{"formula": "I-copper tungsten sulfide", "sg": "No. 121", "xc": "rev-vdW-DF2", "volume [Å³ per atom]": 21.1}
{"formula": "trigonal ordered In0.5Ga0.5N", "sg": "No. 156", "xc": "GFN1-xTB (tight binding)", "volume [Å³ per atom]": 15.0}
{"formula": "NbVC", "sg": "P3m1", "xc": "GGA-PBEsol", "volume [Å³ per atom]": 12.2}
{"formula": "β-InGaO3", "xc": "MACE-MPA-0 (machine-learned potential)", "volume [Å³ per atom]": 12.9, "experimental value": "InGaO3 (P63/mmc): volume = 11.42 Å³/atom (diffraction)"}
{"formula": "trigonal ordered Cd0.75Zn0.25Se", "sg": "No. 156", "xc": "Stillinger-Weber (force field)", "volume [Å³ per atom]": 26.3}
{"formula": "CsH2PO4", "sg": "P21/m", "xc": "AM05", "volume [Å³ per atom]": 14.6, "experimental value": "volume = 14.67 Å³/atom (diffraction)"}
{"formula": "cubic HfNb3N4", "sg": "No. 221", "xc": "RPBE", "volume [Å³ per atom]": 11.4}
{"formula": "triclinic Hf2NbWO8", "sg": "No. 1", "xc": "PET-MAD-S 1.6 (machine-learned potential)", "volume [Å³ per atom]": 11.0}
{"formula": "nickel (Ni)", "xc": "CHGNet 0.3.0 (machine-learned potential)", "volume [Å³ per atom]": 10.8, "experimental value": "volume = 10.94 Å³/atom (diffraction)"}
{"formula": "Bi2O2Se", "sg": "Fmmm", "xc": "MACE-MPA-0 (machine-learned potential)", "volume [Å³ per atom]": 19.1, "experimental value": "Bi2O2Se (I4/mmm): volume = 18.49 Å³/atom (diffraction)"}
{"formula": "Ga5P2As3", "sg": "Cm", "xc": "MACE-MPA-0 (machine-learned potential)", "volume [Å³ per atom]": 22.5}
{"formula": "rhombohedral diindium tritelluride (In2Te3)", "sg": "No. 166", "xc": "PBE+D3(BJ)", "volume [Å³ per atom]": 29.8, "experimental value": "In2Te3 (F-43m): volume = 35.18 Å³/atom (diffraction)"}